Computed values

- Bi₂MoO₆ (Cmce, #64): DFT-HSE06 theoretical smallest valence-to-conduction band separation at the same k-point 1.19 eV
- Au₂HfAl (Fm3̄m, #225): DFT-r2SCAN crystal elongation from the Wulff construction 1, flatness of the equilibrium crystal shape 1, mean surface energy of the equilibrium morphology 1.26 J/m², 5 nm particle formation energy -0.349 eV atom⁻¹, sphericity of the Wulff shape 0.96
- V₆₄RhAl₃₁C₃₂ (P6̄m2, #187): DFT-PBEsol mass density 5.09 g/cc, decomposition energy ΔEd (compound minus competing phases) 9 meV per atom, density of states at the Fermi level 0.59 per eV per atom
- Ba₄Sn₃O₁₀ (Cmce, #64), chromium at the tin position (CrSn): the study of a defect in HSE06 (with r2SCAN's lattice and size correction) donor level below the CBM (HSE06) 3.65 eV, EA − E_VBM of the defect (HSE06) 2.05 eV, HSE06 depth of the defect's deepest level from the nearer band edge 2.05 eV
- YCoGa (Pnma, #62): DFT-r2SCAN largest atomic magnetic moment 1.48 Bohr magnetons, net magnetization 0.00 T, absolute spin polarisation at the Fermi level 0.00 %, E(lowest non-FM order) − E(FM) -90 meV per magnetic atom
- Sr₃Ga₂O₆ (C2/m, #12): DFT-HSE06 smallest vertical energy difference, up to 5 eV, between the electron band and the next band near the conduction band edge in HSE06 2.51 eV
- YHf₂N₃ (P3̄m1, #164), (101̄1) slab: DFT-r2SCAN γ_surf 1.99 J/m²
- La₂₄GaAl₇O₄₈ (Cm, #8): DFT-HSE06 formation energy per atom -3.44 eV atom⁻¹
- TlSmS₂ (R3̄m, #166): G₀W₀@r2SCAN (remark: 4f levels left out) theoretical G0W0 band gap 2.75 eV
- RhTa₃S₆ (P6₃22, #182): r2SCAN+rVV10 shear modulus 80 GPa, Young's modulus (Y) 195 GPa
- Ti₂Ga (P6₃/mmc, #194), (0001) slab: DFT-r2SCAN γ_surf 2.06 J/m²
- orthorhombic silicon disulfide: r2SCAN+rVV10 formation energy per atom -0.75 eV atom⁻¹; vs measured: formation enthalpy -250 kJ/mol (298 K, thermochemical tables)